First-principles data

formula & symmetry & lab value & theory & cell volume per atom [Å³/atom] \\
\hline
MgScAg$_{2}$ & P4/mmm & - & DFT-PBE & 19.6 \\
chalcopyrite magnesium silicon phosphide & I-42d & volume = 20.65 Å³/atom (diffraction) & DFT (LDA) & 20.4 \\
Rb$_{2}$Pt$_{3}$S$_{4}$ & Fmmm & volume = 25.59 Å³/atom (diffraction) & PET-OMat-S (machine-learned potential) & 26.6 \\
In$_{3}$Ga$_{3}$P$_{3}$Sb$_{2}$As & Cm & - & PET-OMAD-S (machine-learned potential) & 25.8 \\
kesterite copper zinc tin sulfide & - & volume = 20.02 Å³/atom (293 K, diffraction) & rev-vdW-DF2 & 20.5 \\
c-silicon & - & volume = 20.02 Å³/atom (diffraction) & DFT-PBE & 20.4 \\
BaSrZnWO$_{6}$ & F-43m & - & DFT-PBEsol & 12.9 \\
Li$_{2}$Ga$_{2}$SiGe & P-4m2 & - & vdW-DF-C09 & 17.4 \\
KSbS2 & C2/c & - & MACE-MPA-0 (machine-learned potential) & 31.3 \\
Au2CdHfSn2 & R3m & - & PET-OMAD-S (machine-learned potential) & 22.4 \\
cadmium orthosilicate & Pbam & - & DFT-PBE & 11.3 \\
TiVZn6 & P4/mmm & - & DFT-PBE & 14.5 \\
LiSc3 & Pm-3m & - & DFT-PBEsol & 22.4 \\
LiAg & I4$_{1}$/amd & LiAg (Pm-3m): volume = 15.90 Å³/atom (diffraction) & PET-OMat-S (machine-learned potential) & 16.5 \\
Zn3STe2 & C222 & - & Stillinger-Weber (force field) & 25.5 \\
W$_{2}$SSe$_{3}$ & Pmc2$_{1}$ & - & r²SCAN+D3(BJ) & 19.9 \\
HfTiSi$_{2}$ & P2$_{1}$/m & - & DFT-PBE & 16.1 \\
TiRuIrAl & P4mm & - & DFT-PBEsol & 13.8 \\
HfTaSe$_{4}$ & P2/m & - & r²SCAN+D3(BJ)-ATM & 23.7 \\
IrTeSe & Cm & - & PET-OMat-S (machine-learned potential) & 22.3 \\
EuMnCoAs2 & I-4m2 & - & DFT-PBEsol & 16.3 \\
SiPBr & C2 & - & rev-vdW-DF2 & 26.6 \\
NbW$_{3}$SeS$_{3}$Te$_{4}$ & Pm & - & optB88-vdW & 23.6 \\
cubic perovskite cesium lead tribromide & - & volume = 40.45 Å³/atom (diffraction) & DFT-PBE & 43.4 \\